DFT results

compound, symmetry, functional, volume per atom [Å^3/atom], experiment
RbY(TeO3)2, Pnma, MS2, 18, "volume 17.90 Å³/atom (298 K, diffraction)"
LaRu4Sb12, Im-3, rVV10, 25, -
ReO3-type scandium fluoride, -, rev-vdW-DF2, 17, "volume 16.15 Å³/atom (300 K, diffraction)"
Sr2(VO)3(SeO3)5, Pnma, HSE06+D3, 14, "volume 14.57 Å³/atom (293 K, diffraction)"
L10 iron platinum, -, PBE+D3, 14, volume 13.80 Å³/atom (diffraction)
YAg2, I4/mmm, B3LYP, 22, -
ZrIrSn, P-62c, "MACE-MPA-0 (a learned potential that was trained on PBE), at its own relaxed structure and not DFT's", 19, ZrIrSn (P-62m): volume 18.88 Å³/atom (diffraction)
D022 tantalum trialuminide, -, PBE0, 16, "volume 15.75 Å³/atom (293 K, diffraction)"
yttrium scandium aluminum garnet (Y3Sc2Al3O12), Ia-3d, HSE06+D3, 11, volume 11.55 Å³/atom (diffraction)
YNiSi3, Cmmm, revPBE+D3, 16, YNiSi3 (Amm2): volume 16.59 Å³/atom (diffraction)
Mn2Mo3O8, P6_3mc, DFT (PBEsol), 11, volume 11.50 Å³/atom (diffraction)
cadmium oxide (CdO), Fm-3m, LAK, 14, volume 12.94 Å³/atom (diffraction)